DFT results

DFT (LDA) gives a nanosheet of MoSTe (two layers, turned 180°, S over a hollow) (remark: doubtful) a valence band maximum below the vacuum level of 3.69 eV.
HSE06@PBE gives a nanosheet of WSeTe (two layers, parallel, Te over a hollow) a calculated energy band gap of 1.39 eV.
GLLB-SC gives a sheet of WS2 (two layers, turned 180°, S over a hollow) a calculated minimum vertical band gap of 2.422 eV.
PET-MAD-S 1.6 (machine-learned potential) predicts that Cd2SiGeN4 (P3m1) (1 + 1 superlattice) has a bulk modulus K of 134 GPa.
DFT-PBE predicts that MgCu2Sn (P63/mmc) has an E_form of -0.08 eV atom⁻¹.
PET-OMat-S (machine-learned potential) predicts that Heusler Co2FeSi has a V/N of 11.1 Å3/atom.
DFT (LDA) predicts that TaNbCN (P3m1) (2 + 2 superlattice) has an average DOS within approximately ±0.4 eV of the Fermi level of 0.494 states/eV per atom.
PET-OMAD-S (machine-learned potential) gives ScInN2 (P3m1) (2 + 2 superlattice) a V/N of 14.7 Å3/atom.
DFT-PBEsol gives PtNi2Cu (P3m1) a total magnetic moment per atom of 0.33 μ_B/atom.
SevenNet-l3i5+D3(BJ) (machine-learned potential) predicts that a sheet of MoSSe (two layers, parallel, S over a hollow) has a binding energy per unit area between the two layers of 0.516 J/m².
Experiment gives LaAlO3 (Pm-3m) a = 3.78 Å (perovskite). Experiment gives LaAlO3 (pseudocubic perovskite, R-3c) a density of 6.51 g/cm³ (single crystal, 298 K). DFT-r2SCAN predicts that cubic lanthanum aluminate has a lattice parameter a of 3.787 angstrom, a ρ of 6.539 g/cm^3, a ⟨dNN⟩ of 2.050 angstrom and a mean nearest-neighbour (NN) distance of aluminum for a coordination number of 6 of 1.894 angstrom.
GLLB-SC predicts that ordered Mg0.25Cd0.75S (P-43m) has a hole effective mass (harmonic mean over directions) of 0.519 m_e.
PBE+D3(BJ) gives Hf2Br3Cl3 (P-62m) (remark: doubtful) an average DOS within approximately ±0.4 eV of the Fermi level of 0.287 states/eV per atom.
optB88-vdW predicts that HfZrS2TeSe (P3m1) (4 + 4 superlattice) (remark: doubtful: it includes the strain energy of another functional's geometry) has an E_form of -1.46 eV atom⁻¹.
DFT-PBE predicts that MnFeCoNi2 (Pm) (1 + 1 superlattice) has an E_form of 0.04 eV atom⁻¹.
rSCAN gives Ag5CuSn2 (Pmm2) an average DOS within approximately ±0.4 eV of the Fermi level of 0.263 states/eV per atom.
DFT-PBE gives Ga6As4BiSb (Pmn21) (2 + 2 superlattice) an E_form of -0.21 eV atom⁻¹.
SevenNet-0 (machine-learned potential) gives Fe2MnNiB4 (Pm) (1 + 1 superlattice) an E_form of -0.38 eV atom⁻¹.
PBE+D3(BJ) predicts that a nanosheet of calcium chloride (two layers, turned 180°, Cl over Cl) has a CBM depth below vacuum of 2.50 eV.
PET-OMat-S (machine-learned potential) gives CoNiGe4 (P4/mmm) an E_form of -0.16 eV atom⁻¹.
DFT-PBEsol gives FeMoCo3Pt3 (P-4m2) (1 + 1 superlattice) a calculated energy band gap of 0.00 eV.
PET-OMAD-S (machine-learned potential) gives ordered InSb0.75P0.25 (P-43m) a V/N of 32.1 Å3/atom.
DFT (LDA) gives a nanosheet of molybdenum ditelluride (two layers, parallel, Te over a hollow) (remark: doubtful) a valence band maximum below the vacuum level of 5.02 eV.
DFT-PBEsol gives SnCdSeS (R-3m) (4 + 4 superlattice) a V/N of 23.1 Å3/atom.
DFT-r2SCAN predicts that Sr2ZrTiO6 (Pmm2) has a calculated energy band gap of 2.97 eV.
DFT-r2SCAN gives a nanosheet of lead chloride (two layers, parallel, Cl over Cl) a calculated minimum vertical band gap of 3.857 eV.
PBEsol+D3(BJ) gives RbNaH2O2 (Pm) a me* of 0.47 m_e.
DFT-PBEsol predicts that Pt2NiPdGe2Si2 (Pm) (2 + 2 superlattice) has a ρ of 10.67 g/cm^3, a ⟨dNN⟩ of 2.398 angstrom, a lattice parameter a of 6.024 angstrom, a unit cell dimension b of 3.538 angstrom, a cell parameter along the c axis of 11.05 angstrom and a β (conventional cell) of 90.18 deg.
In experiments on CsCdCl3 (6-layer polytype, P63/mmc), the formation enthalpy is -873 kJ/mol (powder, 298.1 K, solution calorimetry). PBEsol+D3(BJ) gives cubic cesium cadmium chloride (Pm-3m) (remark: doubtful: it includes the strain energy of another functional's geometry) an E_form of -1.63 eV atom⁻¹.
DFT-PBEsol predicts that CeCu2SiGe (I4mm) has an E_form of -0.56 eV atom⁻¹.
Stillinger-Weber (force field) gives Cd2ZnHgS2Se2 (Pm) (2 + 2 superlattice) a V/N of 25.0 Å3/atom.
PET-OMAD-S (machine-learned potential) predicts that BaLaAl2Si2 (P6mm) (1 + 1 superlattice) has an E_form of -0.38 eV atom⁻¹.